Computed values

formula, symmetry, system, method, result, lab value
Mg2CdHg2Te5, I-4m2, +3% biaxial strain in the (110) plane, PET-MAD-S 1.6 (machine-learned potential), strain energy 6.230 meV atom⁻¹; mean in-plane stress (negative in compression) 0.980 GPa, -
Ga2Al3As5, I-4m2, "(001) biaxial strain, ε = -0.8%", DFT (PBE), unit-cell parameter a 4.031 Å; unit-cell parameter c 28.83 Å; ρ_calc 4.218 g/cm³; mean distance to the closest neighbouring atom 2.476 Å; shortest bond length from Ga to its first coordination sphere 2.483 Å; longest Ga–neighbour distance in the first coordination sphere 2.483 Å, -
Cr3RuCN3, P3m1, -, DFT (PBEsol), volume per atom 8.4 Å³ per atom, -
CoNi4Si10, R-3m, +1% uniaxial strain along [0001], DFT (PBEsol), volume per atom 12.9 Å³ per atom, -
21R-silicon carbide, -, "(11-20) biaxial strain, ε = +0.5%", PET-OMAD-S+D3(BJ) (machine-learned potential), strain energy 0.844 meV atom⁻¹; mean in-plane stress (negative in compression) 2.640 GPa, -
Ag2CoAl, P3m1, at a pressure of 2.5 GPa, DFT-LDA, magnetic moment 0.25 μB per atom, -
Na4TlMnO4, Pmn21, -, PBE+U, unit-cell parameter a 8.591 Å; lattice parameter b 5.974 Å; unit-cell parameter c 5.993 Å, -
NiCu2Zn, P4/mmm, -, DFT (PBEsol), volume per atom 11.4 Å³ per atom, volume 12.01 Å³/atom (diffraction)
Sn3C2Ge, I-4m2, -, DFT-LDA, density of electronic states g(E) within roughly 0.2 eV on either side of the Fermi level 0.040 states/eV per atom; G_H 64.46 GPa; Hill Young's modulus E_H 159.8 GPa; C11 202.0 GPa; C12 35.01 GPa; C13 71.25 GPa, -
Ge3Si5, Pm, -, PET-OMAD-S (machine-learned potential), ΔH_f 0.01 eV/atom, -
rutile-type manganese(II) fluoride, -, -, DFT (PBEsol), volume per atom 13.1 Å³ per atom, volume 13.11 Å³/atom (diffraction)
Cs2CaZnBr6, Fm-3m, -, DFT (PBE), "ρ_calc 4.101 g/cm³; mean distance to the closest neighbouring atom 2.942 Å; unit-cell parameter a 11.13 Å; ⟨d_NN⟩ (Ca site, 6-fold coordination) 2.900 Å", -